Calculated properties

ZrPdAs (P31m), Hf substituting for Zr, 1 in 9
functional: DFT-PBEsol
substitution energy: 0.39 eV

LiScF₄(001) surface (I4₁/a), 7.5-Å-thick slab
functional: DFT-HSE06
electron affinity: 2.30 eV

IrCo2NiAl4 (R-3m), Zn substituting for Al (next to 6 Al, 4 Co, 3 Ir and 1 Ni), 1 in 16
functional: DFT-r2SCAN
density of states within about 0.4 eV of the Fermi level: 0.292 states/eV per atom
spin polarisation near the Fermi level: 22.66 %
net spin moment of the cell: 6.751 μB
largest spin moment on one atom: 0.902 μB

TiMnGaC (P6₃mc)
functional: DFT-HSE06
remark: doubtful
largest spin moment on one atom: 2.673 μB

Ti₂Nb₄N₃ (Cm), Hf_Nb center (site 3 of 3), substitution level 1/12
functional: DFT-HSE06
density of states within about 0.4 eV of the Fermi level: 0.295 states/eV per atom

MgMn2SnO6 (R3), neutral Mn vacancy (site 1 of 2), 40-atom cell, from the pure elements
functional: DFT-HSE06
remark: doubtful: it includes the strain energy of another functional's geometry
formation energy: 5.32 eV

Sc₃SnO(100) surface (P4/mbm), 12.3-Å-thick slab
functional: DFT-PBEsol
density of states within about 0.2 eV of the Fermi level: 0.966 states/eV per atom

HfNiSi2 (P4/nmm), Au substituting for Ni, 1 in 8
functional: vdW-DF-C09
density of states within about 0.4 eV of the Fermi level: 0.591 states/eV per atom

WSeS (P-6m2)
functional: DFT-HSE06
computed widest gap near the Fermi level: 1.177 eV
computed gap between filled and empty levels: 1.177 eV
lab value: WSeS (P3m1): optical gap = 1.84 eV (film, 1 layer, photoluminescence band centre)

Sc₃IrGa₅(101̄0) surface (P6̄2m), 22.8-Å-thick slab
functional: optB88-vdW
density of states within about 0.2 eV of the Fermi level: 0.496 states/eV per atom

InSb₂Te₄, V_In× center in a sheet, 28-atom cell, μi = μi(pure element)
functional: MS0
remark: doubtful: it includes the strain energy of another functional's geometry
formation energy: 0.20 eV

TiPdZn₂ (F4̄3m), V_Ti× center, 32-atom simulation cell
functional: DFT-PBEsol
density of states within about 0.4 eV of the Fermi level: 0.575 states/eV per atom